Computed values

- Mg4TiN4 (P-43m), on the lattice of Mg4ZrN4: DFT (PBE) εs 21
- indium monotelluride (InTe) (Fm-3m), -1% biaxial strain in the (001) plane: DFT-LDA average volume per atom 28 Å3/atom [experiment: unstrained InTe (Fm-3m): volume 29.22 Å³/atom (diffraction)]
- Sn3SiC4 (P-43m), +1.2% biaxial strain in the (001) plane: PET-OMat-S (machine-learned potential) average volume per atom 15 Å3/atom
- TiHf3C3N (R3m), +2% biaxial strain in the (0001) plane: DFT (PBE) lattice strain Δd/d0 of the (0001) planes -0.965 %